Calculated properties

formula, space group, system, functional, remark, result, experiment
Al2PAs, P-4m2, +4.5% shear strain between [001] and [110], revPBE+D3, -, calculated lowest direct band-gap energy E_dir 1.388 eV, -
InSbSe3, R3m, -, PET-OMAD-S+D3(BJ) (machine-learned potential), -, volume per atom 24.1 Å^3/atom, -
γ-CuTi, -, +2.25% biaxial strain in the (001) plane, PET-OMAD-S (machine-learned potential), -, volume per atom 14.2 Å^3/atom, unstrained CuTi (P4/nmm): volume = 14.22 Å³/atom (diffraction)
HfZrN2, P4mm, -, PET-MAD-S 1.6 (machine-learned potential), -, G_H 133.4 GPa; E_VRH 332.4 GPa; elastic tensor component C11 385.1 GPa; elastic tensor component C12 191.0 GPa; elastic tensor component C13 80.71 GPa; elastic tensor component C33 484.3 GPa, -
In2PAs, P-4m2, at 2 GPa, SevenNet-l3i5 (machine-learned potential), without LO-TO splitting, highest Γ-point phonon frequency 320 cm-1, -
huanzalaite (MgO4W), -, -2% biaxial strain in the (010) plane, DFT (PBEsol), doubtful, hole eff. mass (directional harmonic avg.) 3.173 m0, -
C2SiZr, R3m, -, DFT (PBEsol), -, average electron effective mass 0.49 m0, -
C3Ge2Pb5, P3m1, at 1.5 GPa, rev-vdW-DF2, -, electronic density of states near the Fermi level (within about 0.2 eV) 0.293 states/eV per atom, -
BaCO3, R3m, -, MACE-MPA-0 (machine-learned potential), -, structural energy difference relative to the P63/mmc form -88.48 meV atom⁻¹, -
wurtzite AsGa, P6_3mc, +3% biaxial strain in the (0001) plane, DFT (PBE), without LO-TO splitting, highest Γ-point phonon frequency 239 cm-1, "AsGa (P63mc): highest zone-centre phonon = 267 cm⁻¹ (nanostructure, Raman scattering at room temperature)"
CN2TeZn6, Pmn2_1, +1.2% biaxial strain in the (100) plane, DFT (PBE), -, volume per atom 20.0 Å^3/atom, -
I3PbTl, Cmcm, +1.5% shear strain between [001] and [100], DFT (PBEsol), -, calculated bandgap energy 2.07 eV, unstrained I3PbTl (Cmcm): band gap = 2.3 eV
FeSi-type RuSi, P213, -, GW (G0W0 from PBEsol), "doubtful: the step to a band edge, which was taken from another method's bands, may not hold here", calculated lowest direct band-gap energy E_dir 0.410 eV, band gap = 0.26 eV (electrical transport)
RbKLa2Te4, C2/m, +0.5% uniaxial strain along [001], DFT (PBE), -, volume per atom 40.9 Å^3/atom, -
Y3CH5, P-62m, -, SevenNet-l3i5 (machine-learned potential), -, frequency of the lowest Γ-point optical mode (negative values denote imaginary frequencies) -196.6 cm-1, -
Co3Ni3Ru2, P-4m2, -, DFT (PBEsol), -, electronic density of states near the Fermi level (within about 0.2 eV) 1.585 states/eV per atom; degree of spin polarisation around E_F -6.49 %, -
Al3CuNiRh, P4mm, -, PET-OMat-S (machine-learned potential), -, G_H 70.21 GPa; E_VRH 182.3 GPa; elastic tensor component C11 209.5 GPa; elastic tensor component C12 120.9 GPa; elastic tensor component C13 124.7 GPa; elastic tensor component C33 194.1 GPa, -
LiW2O4, Fd-3m, at 3 GPa, DFT (PBEsol), -, volume per atom 10.1 Å^3/atom, -
CoF4Fe, Cmmm, -0.8% uniaxial strain along [010], vdW-DF-C09, without LO-TO splitting, highest Γ-point phonon frequency 462 cm-1, -
CdZnS2, Cm, +1.8% shear strain between [100] and [010], DFT (PBEsol), -, hole eff. mass (directional harmonic avg.) 0.383 m0; E_strain 0.468 meV atom⁻¹; tangential stress 0.375 GPa, -
Ba2FeO6Ta, P4/mmm, -, r2SCAN meta-GGA, not the ground state, formation energy -2.92 eV per atom, -
BiNbSe2Te2, P-6m2, -, PW91, doubtful: it includes the strain energy of another functional's geometry, formation energy -0.31 eV per atom, -
ordered Ge0.5Sn0.5HfC, P3m1, -, PET-MAD-S 1.6 (machine-learned potential), -, compression modulus 113 GPa, -
PtSi, P2_13, -, vdW-DF-C09, -, electronic density of states near the Fermi level (within about 0.2 eV) 0.223 states/eV per atom, -
ZnO, P42/mnm, -, r²SCAN+D3(BJ), -, formation energy -1.60 eV per atom, "ZnO (zincite, P63mc): formation enthalpy = -348.3 kJ/mol (298 K)"
Pb2CdBr6, P3m1, -, DFT-LDA, without LO-TO splitting, highest Γ-point phonon frequency 166 cm-1, -
ordered CdS0.5Se0.5, Cm, Cm order with 44% unlike pairs, WC, -, volume per atom 26.6 Å^3/atom, -
Ag6PbO5, I4mm, on the lattice of Na6PbO5, DFT (PBE), doubtful, electronic density of states near the Fermi level (within about 0.4 eV) 0.207 states/eV per atom, -
orthorhombic tridymite (O2Si), C222_1, +1% biaxial strain in the (100) plane, BKS (force field), -, volume per atom 15.2 Å^3/atom, unstrained O2Si (C2221): volume = 15.08 Å³/atom (diffraction)
I4PbSn, R-3m, "+1.5% biaxial strain in the (0001) plane, other dimensions held", HSE06 hybrid DFT, -, calculated bandgap energy 2.57 eV, -
Ba2FeNiO6, P4/mmm, -, DFT (PBE), -, magnetic moment 0.52 μB/atom, -
BaSrCdO3, Imm2, -, DFT (PBE), -, hole eff. mass (directional harmonic avg.) 1.400 m0, -